DFT results

When orthorhombic indium gallium aluminum phosphide (In2Ga4AlP7) (space group Imm2) (+2% uniaxial strain along [100]) is calculated with DFT-PBEsol (remark: without LO-TO splitting), the highest-frequency Γ mode without LO–TO splitting is 435 1/cm. We ran MACE-MPA-0 (machine-learned potential) on orthorhombic yttrium niobium oxide (YNbO4) (space group Cmcm) (remark: without LO-TO splitting) and found that its highest-frequency Γ mode without LO–TO splitting is 845 1/cm. Experimentally, YNbO4 (M fergusonite (monoclinic), C2/c) has a highest zone-centre phonon of 815 cm⁻¹ (powder, Raman-active modes only, Raman spectroscopy). We ran DFT-PBEsol on tetragonal gold copper aluminum selenide (AuCuAl2Se4) (space group I-4) (+3.38% shear strain between [100] and [001]) (remark: without LO-TO splitting) and found that its highest-frequency Γ mode without LO–TO splitting is 360 1/cm. We ran DFT-PBEsol on orthorhombic Cu3TaS2Te2 (space group Cmm2) (+1.5% uniaxial strain along [010]) (remark: without LO-TO splitting) and found that its highest-frequency Γ mode without LO–TO splitting is 403 1/cm. We ran DFT-PBEsol on cubic Ca3SiO5 (space group P-43m) (remark: without LO-TO splitting) and found that its highest-frequency Γ mode without LO–TO splitting is 913 1/cm. We ran DFT-HSE06 on tetragonal CaTi2Pt2 intermetallic (space group I4/mmm) (remark: without LO-TO splitting) and found that its highest-frequency Γ mode without LO–TO splitting is 305 1/cm. We ran SevenNet-l3i5 (machine-learned potential) on orthorhombic calcium lanthanum nickel silicide (CaLaNi2Si4) (space group Amm2) (+1% biaxial strain in the (100) plane) (remark: without LO-TO splitting) and found that its highest-frequency Γ mode without LO–TO splitting is 392 1/cm. We ran DFT-PBEsol on cubic BN (space group F-43m) (+2.25% shear strain between [110] and [001]) (remark: without LO-TO splitting) and found that its highest-frequency Γ mode without LO–TO splitting is 1077 1/cm. Experiment gives unstrained BN (zinc blende (cubic), F-43m) a highest zone-centre phonon of 1056 cm⁻¹ (Raman scattering). When Au2InAl3 (space group P-4m2) is calculated with DFT-HSE06 (remark: without LO-TO splitting), the highest-frequency Γ mode without LO–TO splitting is 274 1/cm. We ran PET-OMAD-S (machine-learned potential) on ScAgZrS4 (space group Imma) (remark: without LO-TO splitting) and found that its highest-frequency Γ mode without LO–TO splitting is 361 1/cm. We ran DFT-r2SCAN on GaAl3N4 (space group C2/m) (at 12 GPa) (remark: without LO-TO splitting) and found that its highest-frequency Γ mode without LO–TO splitting is 791 1/cm. We ran DFT-PBEsol on GaAl2Ge (space group R3m) (remark: without LO-TO splitting) and found that its highest-frequency Γ mode without LO–TO splitting is 273 1/cm. We ran DFT-PBEsol on hexagonal yttrium copper tin sulfide (Y3CuSnS7) (space group P6_3) (remark: without LO-TO splitting) and found that its highest-frequency Γ mode without LO–TO splitting is 387 1/cm. When AgCd2Ga (space group R3m) is calculated with DFT-r2SCAN (remark: without LO-TO splitting), the highest-frequency Γ mode without LO–TO splitting is 167 1/cm. We ran DFT-PBEsol on tetragonal potassium gallium bromide (K4GaBr5) (space group I4) (+1% biaxial strain in the (001) plane) (remark: without LO-TO splitting) and found that its highest-frequency Γ mode without LO–TO splitting is 127 1/cm. When orthorhombic lanthanum aluminum tantalum oxide (LaAlTa2O8) (space group Imm2) is calculated with DFT-HSE06 (remark: without LO-TO splitting), the highest-frequency Γ mode without LO–TO splitting is 870 1/cm. When tetragonal sodium silver aluminum sulfide (NaAgAl2S4) (space group I-4) (+1% biaxial strain in the (001) plane) is calculated with DFT-PBEsol (remark: without LO-TO splitting), the highest-frequency Γ mode without LO–TO splitting is 440 1/cm. We ran DFT-PBEsol on Na2InScSeS3 (space group Pm) (remark: without LO-TO splitting) and found that its highest-frequency Γ mode without LO–TO splitting is 305 1/cm. We ran SevenNet-0 (machine-learned potential) on rhombohedral Pb3MgSe2Te2 (space group R3m) (-1% biaxial strain in the (10-10) plane) (remark: without LO-TO splitting) and found that its highest-frequency Γ mode without LO–TO splitting is 203 1/cm. We ran DFT-PBEsol on cubic HfAuLi2 intermetallic (space group F-43m) (remark: without LO-TO splitting) and found that its highest-frequency Γ mode without LO–TO splitting is 401 1/cm. When Na2GeBr2Cl2 (space group Cmmm) (+3% uniaxial strain along [010]) is calculated with DFT-r2SCAN (remark: without LO-TO splitting), the highest-frequency Γ mode without LO–TO splitting is 210 1/cm. We ran DFT-r2SCAN on orthorhombic ordered LaPtSb0.25As0.75 (space group Imm2) (remark: without LO-TO splitting) and found that its highest-frequency Γ mode without LO–TO splitting is 223 1/cm. When rhombohedral NaLuPo2 (space group R-3m) (+2.4% uniaxial strain along [11-20], other dimensions held) is calculated with DFT-PBEsol (remark: without LO-TO splitting), the highest-frequency Γ mode without LO–TO splitting is 143 1/cm. We ran PET-OMAD-S (machine-learned potential) on trigonal strontium silver sulfide (SrAg2S2) (space group P-3m1) (remark: without LO-TO splitting) and found that its highest-frequency Γ mode without LO–TO splitting is 261 1/cm.